We ran r²SCAN on C_N (site 3 of 6) in In2Al2N3Sb (space group Pm, No. 6) (1/12 substitution) and found that its average DOS within approximately ±0.4 eV of the Fermi level is 0.082 states/eV per atom.
When the alpha-cristobalite germania(100) surface (space group P41212, No. 92) (12.5 Å thick) is calculated with HSE06, the ionization potential is 9.29 eV.
When Au_Rh (site 1 of 2) in NbRh (space group Pmma, No. 51) (1/12 substitution) is calculated with HISS, the average DOS within approximately ±0.4 eV of the Fermi level is 0.636 states/eV per atom.
When Al_In (site 3 of 3) in ordered In0.875Ga0.125As (space group I-4m2, No. 119) (1/14 substitution) is calculated with WC (remark: doubtful: it includes the strain energy of another functional's geometry), the substitution energy E_sub is -0.57 eV.
When the MgCo3Al2(110) surface (space group P4/mmm, No. 123) (4.0 Å thick) is calculated with PBEsol+SOC, the surface energy γ is 1.96 J/m2.
When B substituting for Si in BeSiSb2 (space group I-42d) (1 in 8) is calculated with rSCAN (remark: doubtful: it includes the strain energy of another functional's geometry), the substitution energy E_sub is 1.13 eV.
When Si substituting for O (next to 2 Mo and 2 Ni) in Ni2Mo3O8 (space group P63mc) (1 in 16) is calculated with HSE03 (remark: doubtful), the theoretical largest energy gap near the Fermi level is 1.328 eV, the theoretical energy gap between occupied and unoccupied states is 1.328 eV, the total spin magnetic moment of the cell is 6 μ_B and the highest spin magnetic moment among all atomic sites is 1.745 μ_B. When undoped Ni2Mo3O8 (polar hexagonal A2Mo3O8 (kamiokite type), P63mc) is measured, the band gap is 1.7 eV (single crystal, optical transmittance).
When Br_Te (next to 6 Sn) in PbSnSeTe (space group R-3m, No. 166) (1/8 substitution) is calculated with TPSS, the theoretical energy gap between occupied and unoccupied states is 0.000 eV.
We ran SG4 on Se_P in La2Pd5P2 (space group P4/mmm, No. 123) (1/8 substitution) (remark: doubtful: it includes the strain energy of another functional's geometry) and found that its substitution energy E_sub is 1.05 eV.
When rhenium replacing tin in stannite Cu2HgSe4Sn (space group I-42m) (substitution level 1/4) is calculated with PET-OMat-S (machine-learned potential), the substitution energy E_sub is 2.25 eV.
We ran r2SCAN+rVV10 on HfSnTe2 (space group P4mm, No. 99) and found that its mean atomic volume is 26.3 A^3/atom.
We ran SevenNet-l3i5 (machine-learned potential) on ordered Sr0.5Ca0.5Se2 (space group P4/nbm, No. 125) and found that its mean atomic volume is 26.3 A^3/atom.